First-principles data

We ran r2SCAN with spin–orbit coupling on NaGeVSe3 (P21/m) and found that its V orbital magnetic moment (spin quantization axis along [0.09 0 1]) is -0.016 μ_B.
When Zr5Al3C (0001) on top of GaSb (111)A is calculated with r2SCAN+rVV10, the interface dipole barrier is -0.67 eV.
When the silver magnesium tin selenide Ag2MgSnSe4 (I-4) is calculated with GW (G0W0@r2SCAN), the calculated minimum direct band gap is 1.59 eV, the calculated band-gap energy (incl. SOC) is 1.56 eV and the calculated E_g^dir (with SOC) is 1.56 eV.
When Ge2VSe4 (R-3m) is calculated with r2SCAN with spin–orbit coupling, the magnetocrystalline anisotropy energy per unit volume is 0.11 MJ/m³ and the MAE is 0.10 meV per magnetic atom.
When a missing hydrogen atom in Sr2(NO3)(OH)3 (P-62m) (in equilibrium with the phases into which the crystal would decompose) is calculated with r2SCAN with HSE06 band edges, the defect formation energy ΔH_D,q (q = +1, E_F = E_V) is -0.04 eV, the defect formation energy ΔH_D,q (q = 0, E_F = E_V) is 1.00 eV and the defect formation energy ΔH_D,q (q = -1, E_F = E_V) is 3.97 eV.
We ran r2SCAN with HSE06 band edges on interstitial silicon in barium tetragermanate-type BaSi4O9 (P321) (in the growth that favours it most) and found that its formation energy with the Fermi level at midgap is 2.43 eV.
When kesterite Cu2ZnGeSe4 (on the r2SCAN structure) is calculated with G0W0@HSE06, the calculated minimum direct band gap is 1.37 eV. Measurements on it find a band gap of 1.38 eV (powder, diffuse reflectance).
We ran r2SCAN with HSE06 band edges on a vanadium-on-yttrium substitution in rubidium terbium yttrium oxide Rb2TbYO4 (P-3m1) (remark: 4f levels left out) and found that its (2+/+) CTL above the VBM is 2.24 eV, its (2+/+) CTL below the CBM is 3.07 eV, its (+/0) CTL above the VBM is 2.82 eV, its (+/0) CTL below the CBM is 2.48 eV, its (0/−) CTL above the VBM is 3.91 eV and its (0/−) CTL below the CBM is 1.39 eV.
When hydrogen in an interstitial position in pseudobrookite-type MgTi2O5 is calculated with DD-RSH-CAM (remark: further charges may be stable), the (+/0) CTL below the CBM is 1.45 eV.
When recoil-free γ-ray resonance absorption by iridium-193 in intermetallic Sc3IrGa2Al3 (P-62m) is calculated with r2SCAN, the quadrupolar splitting for Ir is -1.43 mm/s, the electric field gradient V_zz at Ir is -9.30 ×10²¹ V/m² and the quadrupole asymmetry parameter for iridium is 0.00.
When the lanthanum palladium platinum silicide LaPdPt2Si2 (P-3m1) is calculated with r2SCAN, the electric field gradient V_zz at Pt is 8.35 ×10²¹ V/m² and the quadrupole asymmetry parameter for platinum is 0.00.
We ran r2SCAN+rVV10 on a statistically disordered mixed crystal of Mg0.625Mn0.375Te (P6_3mc) and found that its net spin magnetic moment per atom is 0.00 μB/atom.
We ran r2SCAN with spin–orbit coupling on CuVP2S6 (P1) and found that its V orbital magnetic moment (spin quantization axis along [−0.47 0.87 1]) is -0.033 μ_B and its V orbital magnetic moment (spin quantization axis along [1 −0.43 0.03]) is -0.028 μ_B.
We ran r2SCAN+U on Ni2MnTi3(PO4)6 (R3) and found that its 1D u_rms(Ni) at 0 K is 0.044 Å, its 1D u_rms(Mn) at 0 K is 0.043 Å, its 1D u_rms(Ti) at 0 K is 0.038 Å, its 1D u_rms(P) at 0 K is 0.039 Å and its 1D u_rms(O) at 0 K is 0.059 Å.
We ran r2SCAN on intermetallic IrPtSn2 (Pmma) and found that its electric field gradient V_zz at Ir is -30.2 ×10²¹ V/m², its quadrupole asymmetry parameter for iridium is 0.01, its magnitude of e²qQ/h at the Ir site is 596 MHz, its max. NQR freq. (Ir) is 298 MHz, its electric field gradient V_zz at Pt is -23.4 ×10²¹ V/m² and its quadrupole asymmetry parameter for platinum is 0.08.
When VFeB (Cmcm) is calculated with r2SCAN with spin–orbit coupling, the Fe orbital magnetic moment (spin quantization axis along c) is 0.046 μ_B and the orbital moment per Fe atom (M ∥ a) is 0.045 μ_B.
When intermetallic MnRuRhGa (F-43m) is calculated with r2SCAN with spin–orbit coupling, the Mn orbital moment for magnetization along [1 −1 1] is 0.028 μ_B, the Ru orbital moment for magnetization along [1 −1 1] is -0.030 μ_B, the Mn orbital moment for magnetization along [110] is 0.029 μ_B, the Ru orbital moment for magnetization along [110] is -0.009 μ_B and the Rh orbital moment for magnetization along [110] is 0.005 μ_B.
We ran r2SCAN on recoil-free γ-ray resonance absorption by gold-197 in intermetallic La3Pt2AuIn3 (P-62m) and found that its quadrupolar splitting for Au is 0.77 mm/s, its electric field gradient V_zz at Au is 7.22 ×10²¹ V/m² and its quadrupole asymmetry parameter for gold is 0.00.
When mobile holes (h⁺) in magnesium palladium oxide Mg2PdO4 (Cmmm) is calculated with HSE06 with spin–orbit coupling, the 300 K Seebeck coefficient when doped to 1e+18 carriers per cubic centimeter is 594 μV K⁻¹, the 300 K Seebeck coefficient when doped to 1e+19 carriers per cubic centimeter is 396 μV K⁻¹, the 300 K Seebeck coefficient when doped to 1e+20 carriers per cubic centimeter is 208 μV K⁻¹ and the 300 K Seebeck coefficient when doped to 1e+21 carriers per cubic centimeter is 83 μV K⁻¹.
When V2RhPt8 (C2/m) is calculated with r2SCAN, the quadrupole asymmetry parameter for vanadium is 0.33.
We ran r2SCAN+rVV10 on Cu2ZnSnTe2Se2 (Fmm2) and found that its 1D u_rms(Cu) at 298 K is 0.133 Å, its 1D u_rms(Zn) at 298 K is 0.122 Å, its 1D u_rms(Sn) at 298 K is 0.104 Å, its 1D u_rms(Te) at 298 K is 0.106 Å and its 1D u_rms(Se) at 298 K is 0.105 Å.
When 4H-SiC covered by a-Ti0.9Ta0.1O1.76N0.2 is calculated with r2SCAN (remark: a learned potential made the glass), the gate insulator density ρ_ins is 4.019 g/cm³ and the ion-clamped dielectric constant of the insulator is 5.151.
When titanium on the magnesium site in MgTi2O2(PO4)2 (P2_1/c) is calculated with r2SCAN with HSE06 band edges (remark: further charges may be stable), the (+/0) CTL below the CBM is 0.93 eV.
When CB electrons in Bi2Sn3Te2S4 (R-3m) is calculated with r2SCAN with spin–orbit coupling (remark: The undoped crystal's own electrons and holes change the coefficient by 10 μV/K or more up to 10¹⁹ per cm³ at 300 K, up to 10¹⁹ at 600 K and up to 10²⁰ at 900 K, and the second set's often at heavier doping and lower temperature too. Those values, of which some even have their sign reversed, hang on the gap, and on giving electrons and holes the same relaxation time. r2SCAN usually makes a gap too narrow. HSE06 gives these bands a gap of 0.12 eV), the largest ratio of power factor to scattering time at 300 K with a thermopower of at least 100 μV/K in magnitude is 1.8 ×10¹⁰ W/(m K² s) and the largest ratio of power factor to scattering time at 600 K with a thermopower of at least 100 μV/K in magnitude is 16 ×10¹⁰ W/(m K² s).
We ran r2SCAN with spin–orbit coupling on Bi6GeTe10 (R-3m) (remark: The undoped crystal's own electrons and holes change the coefficient by 10 μV/K or more up to 10¹⁹ per cm³ at 300 K, up to 10²⁰ at 600 K and up to 10²⁰ at 900 K, and the second set's often at heavier doping and lower temperature too. Those values, of which some even have their sign reversed, hang on the gap, and on giving electrons and holes the same relaxation time. r2SCAN usually makes a gap too narrow. HSE06 gives these bands a gap of 0.02 eV) and found that its S_c (undoped, 300 K) is 304 μV K⁻¹ and its S_c (undoped, 600 K) is 268 μV K⁻¹.
When the platinum gallium silicide Pt2GaSi2 (P6_3/mmc) is calculated with r2SCAN, the electric field gradient V_zz at Pt is -15.7 ×10²¹ V/m² and the quadrupole asymmetry parameter for platinum is 0.00.
We ran r2SCAN+U on calcium-ferrite-type CaCo2O4 and found that its m* (hole polaron) is 9.3 m0.
We ran r2SCAN with HSE06 band edges on a chlorine-on-oxygen substitution in aluminum tantalum oxide AlTaO4 (C2/m) (site 4i at 0.14 0 0.03, in the growth that favours it most) (remark: further charges may be stable) and found that its formation energy with the Fermi level at midgap is 0.65 eV.
When Tm on Ce's site in ceria (CeO2) (Fm-3m) (in the growth that favours it most) is calculated with r2SCAN with HSE06 band edges (remark: further charges may be stable), the defect formation energy ΔH_D,q (q = +2, E_F = E_V) is -0.62 eV and the defect formation energy ΔH_D,q (q = +1, E_F = E_V) is 0.35 eV.
We ran r2SCAN+rVV10 shifted to the HSE06 gap on C32H30Si2 (P-1) and found that its energy at which direct absorption first reaches 10 per micrometre is 1.66 eV.
When intermetallic V5PdPt4 (P4/mmm) is calculated with r2SCAN with spin–orbit coupling, the magnetocrystalline anisotropy energy per unit volume is -1.67 MJ/m³ and the MAE is -0.30 meV per magnetic atom.
When Sc5Ga2Ge (I4/mcm) is calculated with r2SCAN, the Curie temperature (Tc) is 26 K, the mean-field transition temperature T_MF is 31 K, the Curie–Weiss temperature is 31 K and the total magnon bandwidth W_mag is 140 meV.